* MoMnBa2Se6 (space group #87): PET-OMat-S (machine-learned potential) (remark: not the ground state) B_0 44 GPa
* CsCl-type AlRu, lattice fixed to that of RuSi: DFT (PBE) mean nearest-neighbor separation 2.543 Å, ⟨d_NN⟩ (Al site, 8-fold coordination) 2.543 Å
* bcc Mo, at 3 gigapascals: PET-OMat-S (machine-learned potential) average volume per atom 16 Å^3/atom; vs experiment: Mo (Im-3m) at ambient pressure: volume 15.59 Å³/atom (diffraction)
* Y4GaN5 (space group #160): DFT (PBE) theoretical density 4.800 g/cc, mean nearest-neighbor separation 2.186 Å, unit-cell edge length a 3.647 Å, unit-cell parameter c 44.62 Å, ⟨d_NN⟩ (Y site, 4-fold coordination) 2.260 Å
* InCuPt (space group #216): DFT (PBEsol) elastic stiffness constant C44 16.01 GPa, Voigt-Reuss-Hill Poisson ratio ν_VRH 0.449, polycrystalline P-wave velocity 3.582 km/s, S-wave velocity of the polycrystalline material 1.089 km/s, Debye temperature from elastic constants 142.8 K
* InNi2Sb (space group #31): PET-OMat-S (machine-learned potential) average volume per atom 17 Å^3/atom
* InAlAsSb (space group R3m), +2.25% shear strain between [0001] and [11-20]: DFT (PBEsol) (remark: doubtful) density of states within about 0.2 eV of the Fermi energy 0.041 states/eV per atom
* InBN2 (space group #156): HSEsol computed E_g^dir 1.894 eV
* Ni4CoSi10 (space group #166): r2SCAN+rVV10 density of states within about 0.4 eV of the Fermi energy 0.213 states/eV per atom
* LiBeN (space group P21/c): DFT (PBEsol) average volume per atom 8 Å^3/atom; vs experiment: volume 8.58 Å³/atom (diffraction)
* SnTiSr2O6 (space group #87), +1.6% uniaxial deformation along [001]: hybrid DFT (HSE06) (remark: doubtful: the step to a band edge, which was taken from another method's bands, may not hold here) computed E_g^dir 4.659 eV
* 4H-Ag (space group P63/mmc), started as P63/mmc: DFT-LDA density of states within about 0.2 eV of the Fermi energy 0.264 states/eV per atom, polycrystalline shear modulus in the Voigt-Reuss-Hill approximation 38.54 GPa, Hill Young's modulus E_H 105.6 GPa, ΔE vs. FCC 2.77 meV atom⁻¹, Voigt-Reuss-Hill Poisson ratio ν_VRH 0.370, polycrystalline P-wave velocity 4.121 km/s; vs experiment: Ag (Fm-3m): shear modulus 30.3 GPa (293 K, isotropic aggregate), longitudinal speed of sound 3.7 km/s; Ag (fcc, Fm-3m): Young's modulus 75.8 GPa, Poisson's ratio 0.37 (annealed)
* anatase (TiO2), biaxial ε_∥ = -2%, (110) plane: Buckingham (force field) wavenumber of the lowest-lying optical phonon at the Brillouin zone centre (negative if imaginary) 212.2 1/cm
* In2Ba3O6 (space group #139), -2.4% biaxial strain in (100), no Poisson relaxation: DFT (PBEsol) (remark: doubtful) hole eff. mass (directional harmonic avg.) 0.904 mₑ
* Cu3BrI2 (space group Cm), Cm order: DFT (PBE) hole eff. mass (directional harmonic avg.) 0.457 mₑ, ΔE vs. Imm2 order 2.524 meV atom⁻¹
* TaS2, sheet, -1% biaxial strain in its plane: PET-OMat-S (machine-learned potential) (remark: without LO-TO splitting) maximum zone-center phonon frequency (no LO-TO splitting) 392 1/cm
* Pb3ZrTi2O9 (space group Pm), -1% uniaxial strain along [010]: DFT (PBE) computed E_g^dir 2.306 eV
* VWO4 (space group #65): MACE-MPA-0 (machine-learned potential) (remark: doubtful: it relaxed to a cell whose proportions differ from the given one's by over 8%) average volume per atom 12 Å^3/atom
* GaCa6N5 (space group #193): MACE-MPA-0 (machine-learned potential) elastic stiffness constant C44 12.88 GPa, Voigt-Reuss-Hill Poisson ratio ν_VRH 0.329
* RuHfN2 (space group #187): DFT (PBE) (remark: doubtful) mean magnitude of the group velocity on the Fermi surface 2.693 10⁵ m/s
* GaCuTe2 (space group #160): DFT (PBE) average volume per atom 29 Å^3/atom
* ordered FeGe0.25Si0.75 (space group #146): PET-OMat-S (machine-learned potential) wavenumber of the lowest-lying optical phonon at the Brillouin zone centre (negative if imaginary) 171.9 1/cm
* Hf5C5O2 (space group #12): DFT (PBE) average first-shell bond length around the C site 2.176 Å
* GeSi7 (space group R3m), +1.6% biaxial strain in the (0001) plane: revTPSS effective mass of electrons 0.27 mₑ
* AlB3N4 (space group #12), biaxial ε_∥ = -1%, (001) plane: r2SCAN+rVV10 (remark: doubtful: the cell may not be fully relaxed) computed bandgap energy 3.0 eV
* ZrCaSi2 (space group #38): MACE-MPA-0 (machine-learned potential) average volume per atom 20 Å^3/atom
* TiVO4 (space group Cmmm), +1% biaxial strain in the (010) plane: PBEsol+U total magnetic moment per atom 0.2 Bohr magnetons per atom
* Ga6InSb7 (space group #160), under uniaxial strain of +2% in the [11-20] direction, other dimensions fixed: WC computed bandgap energy 0.0 eV
* AcI3 (space group #176): DFT (r2SCAN) average volume per atom 43 Å^3/atom
* GaZn2AgO4 (space group #10): DFT (PBEsol) computed bandgap energy 0.7 eV
* WSiC2 (space group #156): PET-OMat-S (machine-learned potential) wavenumber of the lowest-lying optical phonon at the Brillouin zone centre (negative if imaginary) 46.91 1/cm
* ordered Hf0.25Zr0.25Ti0.5O2 (space group #21): hybrid DFT (HSE06) computed bandgap energy 3.8 eV